Computed values

r²SCAN0 predicts that a neutral W-on-Mn antisite in Ca2MnWO6 in P21/c (40-atom cell) (remark: not the ground state) has a theoretical widest gap in the density of states around EF of 0.990 eV, a theoretical HOMO-LUMO gap of 0.000 eV, a total magnetization of the cell of 17 Bohr magnetons and a largest local magnetic moment (spin contribution) of 4.402 Bohr magnetons.
In experiments on undoped ZrSiO4 (body-centred tetragonal, I41/amd), the band gap is 6.5 eV (approximate). HSE06 hybrid DFT gives Cr substituting for Si in ZrSiO4 in I41/amd (1 in 8) a theoretical widest gap in the density of states around EF of 3.695 eV, a theoretical HOMO-LUMO gap of 3.695 eV, a total magnetization of the cell of 2 Bohr magnetons and a largest local magnetic moment (spin contribution) of 1.600 Bohr magnetons.
As measured, AsLaOZn (P4/nmm) has a band gap of 1.5 eV (tetragonal ZrCuSiAs-type, quoted from earlier work). DD-r²SCANH gives ZrCuSiAs-type AsLaOZn a theoretical widest gap in the density of states around EF of 1.512 eV and a theoretical HOMO-LUMO gap of 1.512 eV.
HSE06 hybrid DFT predicts that a neutral Te vacancy in Cs2Mn3Te4 in Ibam (36-atom cell) (remark: not the ground state) has a theoretical widest gap in the density of states around EF of 1.586 eV, a theoretical HOMO-LUMO gap of 1.586 eV, a total magnetization of the cell of 60 Bohr magnetons and a largest local magnetic moment (spin contribution) of 4.728 Bohr magnetons.
RS-DDH gives a neutral O interstitial in Mg2CdZnSe4 in P3m1 (32-atom cell) a theoretical widest gap in the density of states around EF of 2.676 eV and a theoretical HOMO-LUMO gap of 2.676 eV.
HISS gives neutral antisite sulfur on the selenium sublattice in CdCu2S3SeSn in No. 8 (32-atom host supercell) (remark: doubtful) a theoretical widest gap in the density of states around EF of 1.441 eV.
HSE06 hybrid DFT predicts that I substituting for Se in MgIn2Se4 in I-4 (1 in 20) has a theoretical widest gap in the density of states around EF of 2.107 eV and a theoretical HOMO-LUMO gap of 0.000 eV.
In experiments on ZnO0.5S0.5 (alloy), the band gap is 2.6 eV (film). HSE06 hybrid DFT predicts that OSZn2 in No. 122 has a theoretical widest gap in the density of states around EF of 2.484 eV and a theoretical HOMO-LUMO gap of 2.484 eV.
As measured, undoped BaTiO3 (tetragonal, P4mm) has a band gap of 3.2 eV. optB88-vdW predicts that calcium replacing barium in tetragonal barium metatitanate (sublattice concentration 1/8) has a theoretical widest gap in the density of states around EF of 1.852 eV and a theoretical HOMO-LUMO gap of 1.852 eV.
In experiments on undoped Ti2O3 (phase not stated), the band gap is 0.2 eV (semiconducting phase below 390 K). r2SCAN meta-GGA predicts that Hf substituting for Ti (site 2 of 2) in Th2S3-type Ti2O3 in Pnma (12.5% Hf) has a theoretical widest gap in the density of states around EF of 1.639 eV.
revM11 gives cesium replacing francium in AgBr6Fr2Mo in No. 225 (sublattice concentration 1/8) a theoretical widest gap in the density of states around EF of 7.683 eV, a theoretical HOMO-LUMO gap of 7.683 eV, a total magnetization of the cell of 12 Bohr magnetons and a largest local magnetic moment (spin contribution) of 2.661 Bohr magnetons.
DFT-LDA gives As5Ga6InP2 in No. 44 a theoretical widest gap in the density of states around EF of 0.354 eV and a theoretical HOMO-LUMO gap of 0.354 eV.
HSE06 hybrid DFT gives a neutral sulfur vacancy (next to 1 Hg and 3 Zn) in CdHg2S6Zn3 in No. 156 (48-atom host supercell) a theoretical widest gap in the density of states around EF of 1.580 eV and a theoretical HOMO-LUMO gap of 1.580 eV.
HSE06 hybrid DFT predicts that nickel replacing copper in CsCu3O2 in No. 164 (sublattice concentration 1/18) has a theoretical widest gap in the density of states around EF of 2.794 eV, a theoretical HOMO-LUMO gap of 2.794 eV, a total magnetization of the cell of 1 Bohr magnetons and a largest local magnetic moment (spin contribution) of 0.956 Bohr magnetons.
As measured, undoped Li2Se4SnZn (monoclinic, Pc) has a band gap of 1.87 eV. DD-RSH-CAM+SOC gives tellurium replacing selenium (site 2 of 4) in wurtz-kesterite Li2Se4SnZn (sublattice concentration 1/16) a theoretical widest gap in the density of states around EF of 2.920 eV and a theoretical HOMO-LUMO gap of 2.920 eV.
SCAN gives MgFePO5 in P1 a theoretical widest gap in the density of states around EF of 1.185 eV and a theoretical HOMO-LUMO gap of 1.185 eV.
DFT (PBEsol) gives S substituting for O in BaCu2O4 in I41/a (1 in 16) a theoretical widest gap in the density of states around EF of 0.478 eV and a theoretical HOMO-LUMO gap of 0.478 eV.
DFT (PBEsol) gives mercury replacing indium (4-fold site) in a sheet of ZnIn2S4 (zinc thioindate) (sublattice concentration 1/8) (remark: doubtful: the moment doesn't fit the electron count, so bands are partly filled on this k-mesh) a theoretical widest gap in the density of states around EF of 0.871 eV and a theoretical HOMO-LUMO gap of 0.000 eV.
DFT (PBEsol) predicts that Pb substituting for Sc (site 1 of 2) in Sc3InO6 in R-3 (1 in 12) has a theoretical widest gap in the density of states around EF of 2.043 eV and a theoretical HOMO-LUMO gap of 0.048 eV.
DD-r²SCANH predicts that a neutral Nb-on-La antisite (site 2 of 2) in NaLa2NbO6 in R3 (30-atom cell) (remark: doubtful) has a theoretical widest gap in the density of states around EF of 2.695 eV.
HISS predicts that chromium replacing molybdenum in CaMo2O4 in No. 74 (sublattice concentration 1/8) has a theoretical widest gap in the density of states around EF of 3.221 eV, a theoretical HOMO-LUMO gap of 3.221 eV, a total magnetization of the cell of 0.000 Bohr magnetons and a largest local magnetic moment (spin contribution) of 2.612 Bohr magnetons.
DD-r²SCANH gives a neutral sulfur vacancy (next to 2 Sr and 3 Y) in CuS3SrY in No. 11 (36-atom host supercell) a theoretical widest gap in the density of states around EF of 1.032 eV, a total magnetization of the cell of 0.001 Bohr magnetons and a largest local magnetic moment (spin contribution) of 0.005 Bohr magnetons.
r2SCAN meta-GGA predicts that neutral antisite chromium on the palladium sublattice in a sheet of CrO6Pd2 (27-atom host supercell) has a theoretical widest gap in the density of states around EF of 0.604 eV and a theoretical HOMO-LUMO gap of 0.051 eV.
HSE06 hybrid DFT predicts that gallium replacing germanium (site 2 of 2) in Ge2HfO8Zr in No. 6 (sublattice concentration 1/8) (remark: doubtful: the moment doesn't fit the electron count, so bands are partly filled on this k-mesh) has a theoretical widest gap in the density of states around EF of 3.706 eV, a theoretical HOMO-LUMO gap of 0.000 eV, a total magnetization of the cell of 0.500 Bohr magnetons and a largest local magnetic moment (spin contribution) of 0.088 Bohr magnetons.
DFT (PBEsol) predicts that lead replacing tin in Cs2SnTe4Zn in No. 121 (sublattice concentration 1/4) (remark: doubtful) has a theoretical widest gap in the density of states around EF of 0.462 eV.
HISS+SOC gives a neutral Al-on-As antisite in Al4PAs2Sb in Amm2 (32-atom cell) a theoretical widest gap in the density of states around EF of 0.378 eV and a theoretical HOMO-LUMO gap of 0.378 eV.
DD-r²SCANH gives a neutral H interstitial in PbTi2SnO6 in Amm2 (30-atom cell) a theoretical widest gap in the density of states around EF of 1.782 eV, a theoretical HOMO-LUMO gap of 0.759 eV and a largest local magnetic moment (spin contribution) of 0.506 Bohr magnetons.
HSE06 hybrid DFT gives neutral antisite iron on the aluminum sublattice in AlFeLi2O4 in No. 31 (32-atom host supercell) a theoretical widest gap in the density of states around EF of 3.756 eV, a theoretical HOMO-LUMO gap of 3.756 eV, a total magnetization of the cell of 25 Bohr magnetons and a largest local magnetic moment (spin contribution) of 4.150 Bohr magnetons.
TASK gives Zr substituting for Y in YAgS2 in P212121 (25% Zr) a theoretical widest gap in the density of states around EF of 1.095 eV and a theoretical HOMO-LUMO gap of 0.102 eV.
HSE06 hybrid DFT gives Mg2STe in No. 160 a theoretical widest gap in the density of states around EF of 2.341 eV and a theoretical HOMO-LUMO gap of 2.341 eV.
EV93 predicts that a two-dimensional structure of GeRhTe3 has a theoretical widest gap in the density of states around EF of 0.692 eV and a theoretical HOMO-LUMO gap of 0.692 eV.
r²SCAN+D3(BJ)-ATM gives a neutral fluorine vacancy (site 3 of 3) in F5InZn in No. 15 (28-atom host supercell) a theoretical widest gap in the density of states around EF of 2.307 eV and a theoretical HOMO-LUMO gap of 0.384 eV.